First-principles data

U7N6Te4 [I4/mmm, no. 139]
functional: GGA-PBE
average volume per atom: 20.0 Å³/atom

Ba3IrBr3 [Pm-3m]
functional: r²SCAN+rVV10
average volume per atom: 37.3 Å³/atom

Hf2RuIr intermetallic [Fm-3m, no. 225]
functional: r²SCAN
average volume per atom: 17.2 Å³/atom

K4CuF6 [P-1]
functional: r²SCAN
average volume per atom: 17.4 Å³/atom

CrCl2·2H2O [C2/m, no. 12]
functional: r²SCAN+rVV10
average volume per atom: 12.4 Å³/atom

LaTaSiO6 [C2221, no. 20]
functional: GGA-PBE
average volume per atom: 14.3 Å³/atom

cesium palladium sulfide (Cs2Pd3S4) [Fmmm, no. 69]
functional: r²SCAN+rVV10
average volume per atom: 25.9 Å³/atom
lab value: Cs2Pd3S4 (C2/m): volume = 25.94 Å³/atom (diffraction)

TcMn6Ir6 [Pmmm]
functional: r²SCAN
average volume per atom: 13.8 Å³/atom

SrHgO2 [R-3]
functional: r²SCAN
average volume per atom: 18.7 Å³/atom
lab value: SrHgO2 (P3221): volume = 20.14 Å³/atom (diffraction)

Ir2Be3 intermetallic [P-3m1, no. 164]
functional: r²SCAN
average volume per atom: 11.9 Å³/atom

beryllium boride (Be7B11) [C222, no. 21]
functional: GGA-PBE
average volume per atom: 6.8 Å³/atom

praseodymium diphosphide [P21/c, no. 14]
functional: GGA-PBE
average volume per atom: 22.1 Å³/atom